Computed values

nickel monoaluminide [P213, cubic] by GGA-PBEsol -> bulk modulus K 166 GPa; vs experimental value: NiAl (Pm-3m): bulk modulus = 158 GPa
LuIn3C6N12 [R3] by GGA-PBEsol -> bulk modulus K 80 GPa
CaTiAu2Ge [I-4m2] by GGA-PBEsol -> bulk modulus K 97 GPa
ZrTiSe3Te [P3m1] by rVV10 -> bulk modulus K 34 GPa
SrPbSSe [R3m, rhombohedral] by PET-OMAD-S (machine-learned potential) -> bulk modulus K 49 GPa
Ti-Ru-Cu compound Ti2RuCu [Fm-3m, cubic] by PET-OMat-S (machine-learned potential) -> bulk modulus K 164 GPa
titanium gallium boride (Ti3GaB) [Pm-3m, cubic] by PET-OMat-S (machine-learned potential) -> bulk modulus K 128 GPa
fcc palladium by r²SCAN -> bulk modulus K 186 GPa; vs experimental value: bulk modulus = 182 GPa (293 K)
potassium aluminum gallium telluride (K2AlGaTe4) [I-42m, tetragonal] by BEEF-vdW -> bulk modulus K 19 GPa
barium strontium zinc germanide (BaSrZn2Ge2) [P-3m1, trigonal] by MACE-MPA-0 (machine-learned potential) -> bulk modulus K 44 GPa
Zn-In compound Zn2In3 [P-3m1, trigonal] by GGA-PBEsol -> bulk modulus K 47 GPa
strontium cadmium oxide (Sr2CdO3) [P-3m1, trigonal] by GGA-PBEsol -> bulk modulus K 107 GPa